Computed values

At the band alignment in G0W0 (on r2SCAN's bands) level, an InTlBr$_{4}$Cl$_{2}$(001) slab [#5] shows an ionisation energy by G0W0 of 8.87 eV and an electron affinity by G0W0 at the most stable face of 5.39 eV.

Experimentally, TiO2 (phase not stated) has an ionisation energy of 7.3 eV. Experimentally, TiO2 (rutile, P42/mnm) has an electron affinity of 4 eV. According to band alignment in G0W0 (on r2SCAN's bands), the (111) surface of TiO2-II [Pbcn] has an ionisation energy by G0W0 of 8.56 eV and an electron affinity by G0W0 at the most stable face of 4.32 eV.

At the band alignment in G0W0 (on r2SCAN's bands) level, a BeTe(110) slab [#216] shows an ionisation energy by G0W0 of 6.41 eV and an electron affinity by G0W0 at the most stable face of 3.18 eV.

Experimentally, PbCsCl3 (Pnma) has an ionisation energy of 6.8 eV (film, UPS aligned with DFT DOS). According to band alignment in G0W0 (on r2SCAN's bands), a γ-PbCsCl$_{3}$(110) slab has an ionisation energy by G0W0 of 6.82 eV and an electron affinity by G0W0 at the most stable face of 2.47 eV.

At the band alignment in G0W0 (on r2SCAN's bands) level, an orthorhombic perovskite SnCdO$_{3}$(001) slab shows an ionisation energy by G0W0 of 7.56 eV and an electron affinity by G0W0 at the most stable face of 4.66 eV.

At the band alignment in G0W0 (on r2SCAN's bands) level, the (112) surface of TlPO4 [Cmcm] shows an ionisation energy by G0W0 of 9.23 eV and an electron affinity by G0W0 at the most stable face of 6.01 eV.

At the band alignment in G0W0 (on r2SCAN's bands) level, a Zn$_{3}$Tl$_{2}$S$_{4}$(001) slab [#115] shows an ionisation energy by G0W0 of 4.79 eV and an electron affinity by G0W0 at the most stable face of 2.92 eV.

According to band alignment in G0W0 (on r2SCAN's bands), the (100) surface of LiInO2 [I41/amd] has an ionisation energy by G0W0 of 6.90 eV and an electron affinity by G0W0 at the most stable face of 2.90 eV.